Benchmark for SiO2 (Cc)

### Formation energy
| source | value | notes |
|---|---|---|
| DFT (PBEsol) | -2.884 eV/atom | calculated |
| RPA@r2SCAN | -3.039 eV/atom | calculated |
| MACE-MPA-0 (machine-learned potential) | -2.981 eV/atom | calculated |
| SevenNet-l3i5 (machine-learned potential) | -2.799 eV/atom | calculated |
| MACE-MPA-0+D3(BJ) (machine-learned potential) | -2.986 eV/atom | calculated |
| r2SCAN+rVV10 | -3.032 eV/atom | calculated |
| TM | -2.835 eV/atom | calculated |
| DFT (r2SCAN) | -3.013 eV/atom | calculated |
| DFT (PBE) | -2.81 eV/atom | calculated |
| DFT-LDA | -3.137 eV/atom | calculated |
| expt. | -907.4 kJ/mol, or -3.135 eV/atom | formation enthalpy, 298.15 K, assessed thermochemical data |

### Volume
| source | value | notes |
|---|---|---|
| Vashishta (force field) | 14.43 Å³/atom | calculated |
| DFT (r2SCAN) | 15.05 Å³/atom | calculated |
| mBEEF | 15.24 Å³/atom | calculated |
| r2SCAN+rVV10 | 14.39 Å³/atom | calculated |
| hybrid DFT (HSE06) | 15.66 Å³/atom | calculated |
| WC | 14.09 Å³/atom | calculated |
| TM | 14.36 Å³/atom | calculated |
| DFT (PBE) | 15.72 Å³/atom | calculated |
| non-SCC DFTB (tight binding) | 14.3 Å³/atom | calculated |
| DFT (PBEsol) | 15.51 Å³/atom | calculated |
| PBE+D3 | 13.91 Å³/atom | calculated |
| rev-vdW-DF2 | 14.5 Å³/atom | calculated |
| vdW-DF-cx | 13.45 Å³/atom | calculated |
| DFT-LDA | 14.59 Å³/atom | calculated |
| expt. | 14.74 Å³/atom | diffraction |

### Density
| source | value | notes |
|---|---|---|
| r2SCAN+rVV10 | 2.31 g/cm³ | calculated |
| DFT (r2SCAN) | 2.218 g/cm³ | calculated |
| DFT (PBE) | 2.104 g/cm³ | calculated |
| hybrid DFT (HSE06) | 2.124 g/cm³ | calculated |
| DFT-LDA | 2.236 g/cm³ | calculated |
| DFT (PBEsol) | 2.145 g/cm³ | calculated |
| expt. | 2.26 g/cm³ | low tridymite (monoclinic) |